Simulation summary

ordered Hf0.75Ti0.25O2 in No. 21, neutral Hf-site vacancy (V_Hf) (site 2 of 2), supercell size: 36 atoms / optB86b-vdW (remark: doubtful: the moment doesn't fit the electron count, so bands are partly filled on this k-mesh) / total spin magnetic moment of the cell: 1.357 μ_B / maximum site-projected spin moment: 0.554 μ_B
AlScO3 in No. 161 / MACE-MPA-0 (machine-learned potential) / bulk elastic modulus: 180 GPa [experiment: AlScO3 (Pnma): bulk modulus = 218 GPa (isothermal equation of state from diffraction to 5.2 GPa)]
In2NAs in No. 156 / PBEsol / unit-cell edge length a: 3.863 Å / c lattice constant: 6.581 Å / mass density: 6.221 g/cm^3 / average nearest-neighbour interatomic distance: 2.290 Å / shortest interatomic distance: 2.161 Å
TaIrTe4, Nb substituting for Ta in a sheet, 25% Nb / PBEsol / CBM depth below vacuum: 4.4 eV
AlN, (11-20) slab, 4.7 Å thin film / AM05 / ionization potential: 5.4 eV [experiment: AlN (P63mc): ionisation energy = 9.5 eV (air-exposed epitaxial film, unchanged after sputter and anneal, synchrotron ARUPS)]
Pb6S5Se in C2/m, (100) surface, 12.6 Å film / HSE06@PBE / CBM depth below vacuum: 3.4 eV
ordered In0.5Ga1.5O3 in No. 146, substitutional Zn impurity at the Ga site (Zn_Ga) (site 2 of 3), with 8.33% zinc / PBEsol / total spin magnetic moment of the cell: 1 μ_B / maximum site-projected spin moment: 0.112 μ_B
Cu3Au in No. 187 / PBEsol / average DOS within approximately ±0.4 eV of the Fermi level: 0.315 states/eV per atom / G_H: 46.31 GPa / Young's modulus (Voigt–Reuss–Hill average): 126.9 GPa / stiffness matrix element C11: 235.5 GPa / stiffness matrix element C12: 152.8 GPa / stiffness matrix element C13: 110.5 GPa [experiment: Cu3Au (fcc, Fm-3m): Young's modulus = 114.74 GPa (polycrystal)]
AlGa2InP4 in No. 8, (010) slab, 4.0 Å thin film / PBE0@PBE / CBM depth below vacuum: 3.1 eV
Ca2Ge in No. 225 / r2SCAN / unit-cell edge length a: 7.172 Å
In6Se5S in No. 8, ultrathin sheet, layer number N = 1 / HSE06@PBE (remark: doubtful) / CBM depth below vacuum: 4.2 eV
MoTiS4 in No. 187, neutral S-site vacancy (V_S) (next to 3 Ti), vs. pure elements, 24 atoms/cell / LDA (remark: doubtful: it includes the strain energy of another functional's geometry) / E_form: 2.1 eV
ZnNiZr2Ge2 in No. 71, (010) slab, 7.7 Å thin film / SevenNet-l3i5 (machine-learned potential) / E_surf: 1.5 J m-2
LaFe4P12 in Im-3, neutral Fe vacancy, 34-atom cell, from the pure elements / PET-OMat-S (machine-learned potential) / E_form: 4.4 eV
hexagonal WN in No. 187, (11-20) slab, 11.5 Å thin film / PBE / vacuum work function: 4.5 eV [experiment: WN (phase not stated): work function = 5 eV (capacitor top electrode material)]
LaMg7 in No. 123, neutral Mg-site vacancy (V_Mg) (site 3 of 4), +2% biaxial strain in the (001) plane, 64-atom supercell / PBE / average DOS within approximately ±0.4 eV of the Fermi level: 0.550 states/eV per atom
C40 CrSi2 in No. 180, (0001) slab, 8.4 Å thin film / AM05 (remark: doubtful) / vacuum work function: 4.1 eV [experiment: CrSi2 (P6222): work function = 3.7 eV]
Co9S8 in No. 139 / PBEsol / average DOS within approximately ±0.4 eV of the Fermi level: 0.397 states/eV per atom
NbSiC2 in No. 186, neutral Si-site vacancy (V_Si), vs. pure elements, 32 atoms/cell / PBE / E_form: 4.0 eV
ordered CdS0.8Se0.2 in No. 160, (11-20) slab, 6.2 Å thin film / AM05 (remark: doubtful: it includes the strain energy of another functional's geometry) / E_surf: 0.4 J m-2
ordered Si0.75Ge0.25O2 in No. 115 / MACE-MPA-0 (machine-learned potential) / volume: 18 Å3/atom
ordered In0.75Ga0.25As in No. 38, neutral As-site vacancy (V_As) (next to 2 Ga and 2 In), supercell size: 32 atoms / PBEsol / mean radial shift ⟨Δr⟩ of the defect's first neighbours (negative if inward): -0.037 Å / max. displacement of host atoms: 0.553 Å
Zr3HfSr2Ba2O12 in No. 2 / r2SCAN / formation energy referenced to the Cmcm phases of BaSrHf2O6 and BaSrZr2O6: 0.351 meV atom⁻¹
InAlS3 in Cm, sheet, 1 layer / PBE+D3(BJ) / average nearest-neighbour interatomic distance: 2.399 Å / z_max − z_min of the atomic positions: 5.912 Å / unit-cell edge length a: 3.661 Å / length of lattice vector b: 6.303 Å
ordered MnGa0.5Al0.5 in No. 47, (110) slab, 6.5 Å thin film / r2SCAN (remark: doubtful: it includes the strain energy of another functional's geometry) / E_surf: 1.4 J m-2
WSeTe in Pm, neutral W vacancy (next to 5 Se and 1 Te), 24-atom cell / LDA / theoretical HOMO-LUMO energy gap ΔE_HL: 0.052 eV
Gd3AlC in Pm-3m / PBE / average DOS within approximately ±0.4 eV of the Fermi level: 0.553 states/eV per atom / degree of spin polarisation around E_F: -14.23 % / maximum site-projected spin moment: 6.821 μ_B
InScF6 in No. 148, (10-10) slab, 4.9 Å thin film / r2SCAN (remark: doubtful: the cells may differ in a second way, such as a distortion that only some of them made, so their differences needn't come from the stated change) / E_surf: 0.6 J m-2
ordered Sn2.5Ge0.5C2 in No. 8, neutral Sn-site vacancy (V_Sn) (site 5 of 5), supercell size: 30 atoms / r2SCAN+rVV10 / average DOS within approximately ±0.4 eV of the Fermi level: 0.252 states/eV per atom
ZrSn2Se5S, sheet / PBE / hole eff. mass (directional harmonic avg.): 0.320 m₀
L11 AgSbTe2, (11-20) slab, 4.4 Å thin film / PBE / average nearest-neighbour interatomic distance: 2.737 Å / film thickness t from the outermost nuclear positions: 2.336 Å / shortest interatomic distance: 2.715 Å
beta-PbO in No. 57, ultrathin sheet, layer number N = 1 / LDA / ionization potential: 5.1 eV